Formula & Symmetry & System & Functional & Result & lab value \\
\hline
monoclinic SnGe$_{5}$Te$_{6}$ & Pm & neutral missing Ge atom (site 3 of 3), 24-atom cell & HSE06 hybrid DFT & computed largest energy gap near the Fermi level 0.719 eV; computed HOMO-LUMO gap 0.000 eV & - \\
(010)-oriented monoclinic zirconia surface & C2/m & 7.4 Å film & HISS+SOC & computed min. direct gap 5.912 eV & bulk ZrO2 (monoclinic, P21/c): smallest direct gap 5.3 eV (electron energy loss spectroscopy) \\